DFT results

MgF2 [P6222]; PBEsol+D3; electron effective mass: 6.35 m_e
ScVSi2 [#26], +1.5% strain applied along the [001] axis; PBEsol; density of states within about 0.2 eV of the Fermi level: 0.373 states/eV per atom; energy relative to the unstrained cell: 1.457 meV/atom; uniaxial stress, positive in tension: 2.042 GPa
CuSn5O6, 2D sheet; PBE; density of states within about 0.2 eV of the Fermi level: 0.079 states/eV per atom
Ga3Al2BN6 [#156]; PBE; electron effective mass: 0.26 m_e
δ′-Ti2N [I41/amd], -2% biaxial strain in the (100) plane; PBEsol; lattice constant c: 8.599 Å; density: 5.064 g/cm³; mean distance to the nearest neighbour: 2.012 Å; shortest distance from Ti to its first shell of neighbours: 2.011 Å; longest distance from Ti to its first shell of neighbours: 2.083 Å; strain normal to the (100) plane: 1.208 % [experiment: unstrained Ti2N (P42/mnm): density 4.913 g/cm³ (X-ray density); unstrained Ti2N (delta', ThSi2 type, I41/amd): a = 4.198, c = 8.591 Å (298 K, composition about 38 at.% N)]
zircon-type LuVO4 [#141]; PBEsol; volume: 12.4 Å³/atom [experiment: volume 12.80 Å³/atom (298 K, diffraction)]
InGaAs2 [#156], (11-20) in-plane biaxial strain of +1.5%; HSE06; calculated band gap: 0.18 eV [experiment: Ga0.5In0.5As (alloy, F-43m): band gap 0.72 eV (polycrystal, 300 K, direct, n = 5e16 to 2.5e18 cm-3, photoconductivity)]
PbCo2ZrO6 [P4/mmm], on the lattice of BaCo2ZrO6; PBEsol; mean distance to the nearest neighbour: 2.006 Å; mean distance from the Pb site to its 20 nearest neighbours: 2.990 Å
Cu3PBi [#25]; PBE; volume: 18.6 Å³/atom
IrIn6Si2O8 [#225], (001) in-plane biaxial strain of -3.6%; PBE; volume: 14.9 Å³/atom
TaMoW2 [P2/m]; PBEsol (remark: without LO-TO splitting); highest zone-center phonon: 241 cm-1
InGa7P8 [#156], (0001) in-plane biaxial strain of +3%; PET-OMat-S (machine-learned potential); energy relative to the unstrained cell: 19.32 meV/atom; mean in-plane stress, positive in tension: 4.498 GPa